Calculated properties

PBEsol+SOC run on CuPd2Fe (space group P4/mmm), uniaxial [001] strain of -1.5% finished: density of states within about 0.2 eV of the Fermi energy = 0.726 states/eV per atom, highest spin moment of any atom = 3.033 μB, largest magnitude of the atomic orbital moment μL = 0.073 μB
MACE-MPA-0 (machine-learned potential) run on La2O2BrI (space group P4mm) finished: mean atomic volume = 27.6 Å^3/atom
DFT (LDA) run on TiZrHfSe6 (space group P3m1) finished: calculated band-gap energy = 0.00 eV
r²SCAN+rVV10 run on Pt3PdFe4 (space group I4/mmm) finished: mean atomic volume = 13.7 Å^3/atom
vdW-DF2 run on PbSnSeTe (space group Pmm2) finished: mean atomic volume = 36.0 Å^3/atom
PET-OMat-S (machine-learned potential) run on MoWSr2O8 (space group I-4) finished: mean atomic volume = 15.2 Å^3/atom
DFT-r2SCAN run on ZrHfY (space group P3m1) finished: heat of formation = 0.17 eV/atom
MN15-L run on Mg3BN3 (space group P4/mmm) finished: electron effective mass m* = 0.28 m₀
optB88-vdW run on Pd2InF8 (space group C2/m), +1% uniaxial strain along [010], other dimensions held finished: calculated band-gap energy = 0.00 eV
DFT-r2SCAN run on HfCrSi2C4 (space group P3m1) (remark: doubtful: the gap is so narrow that the bands may be inverted) finished: hole conductivity effective mass (directional harmonic mean) = 0.312 m₀
DFT-PBEsol run on HfScS (space group P4/nmm) finished: heat of formation = -1.25 eV/atom
PET-OMat-S+D3(BJ) (machine-learned potential) run on ZnMgGeS4 (space group I-4), uniaxial [110] strain of -2.4% finished: mean atomic volume = 20.9 Å^3/atom
DFT-HSE06 run on Pb2GeSiTe8 (space group C2/m) finished: heat of formation = 0.10 eV/atom
DFT-HSE06 run on SnZrBa2O6 (space group Fm-3m) finished: mean atomic volume = 14.4 Å^3/atom
DFT-HSE06 run on In2Pd (space group P4/nmm) finished: density of states within about 0.2 eV of the Fermi energy = 0.214 states/eV per atom
DFT-PBEsol run on SnSiSe4 (space group I-4) finished: isotropic shear modulus μ (Hill approximation) = 10.29 GPa, E_Hill = 25.65 GPa, C11 = 31.37 GPa, C12 = 0.20 GPa, C13 = 18.40 GPa
optPBE-vdW run on Al2InNiIr2Ti3 (space group Amm2) finished: mean atomic volume = 15.7 Å^3/atom
DFT-r2SCAN run on silver tantalate (space group C2/m), (010) in-plane biaxial strain of +1.6%, no out-of-plane cell relaxation finished: low-frequency dielectric constant = 15.1; vs measured: unstrained AgTaO3 (R3c): static permittivity 150 (powder, dielectric measurement at 1 MHz)
DFT-PBEsol run on NiTa2 (space group Fmmm) finished: mean atomic volume = 15.1 Å^3/atom; vs measured: NiTa2 (I4/mcm): volume 15.55 Å³/atom (diffraction)
DFT-r2SCAN run on PtTe5 (space group P2/m) finished: density of states within about 0.4 eV of the Fermi energy = 0.279 states/eV per atom
vdW-DF run on Cu2SiS3 (space group Cmc21), -3% biaxial strain in the (001) plane finished: lowest optical phonon frequency at Γ (imaginary shown as negative) = 54.00 cm⁻¹
DFT-r2SCAN run on In3AgAs2Se2 (space group P-4m2) finished: ρ = 5.572 g/cc, mean nearest-neighbour (NN) spacing = 2.636 angstrom, lattice constant a = 4.289 angstrom, c-axis lattice parameter = 12.31 angstrom, average nearest-neighbor distance at the 4-coordinate In site = 2.635 angstrom
DFT-PBEsol run on CuScOTe (space group P4/nmm) (remark: doubtful) finished: low-frequency dielectric constant = 28.4
PET-MAD-S 1.6+D3(BJ) (machine-learned potential) run on InRb2CsI6 (space group R3) finished: mean atomic volume = 49.4 Å^3/atom